Computed values

AlAsB2GaSb3 in Pm; r²SCAN; V/N 22.0 Å^3/atom
Ag3Sn in Pm-3m; r²SCAN; V/N 18.9 Å^3/atom [experiment: Ag3Sn (Pmmn): volume 18.49 Å³/atom (diffraction)]
Ru2Sc3Si in P4/mmm; PET-OMat-S (machine-learned potential); V/N 16.9 Å^3/atom
orthorhombic B2Ru, -1% biaxial strain in the (100) plane; HISS; V/N 8.6 Å^3/atom [experiment: unstrained B2Ru (Pmmn): volume 8.97 Å³/atom (diffraction)]
L12 Cu3Fe; r²SCAN (remark: not the ground state); V/N 11.8 Å^3/atom
CoCuSn4 in P4/mmm; HSE; V/N 20.5 Å^3/atom
Ge2Nb3SiTi3 in P-62m; GGA-PBEsol; V/N 15.9 Å^3/atom
BaCu4P2 in Cmmm; MS-PBEl; V/N 17.3 Å^3/atom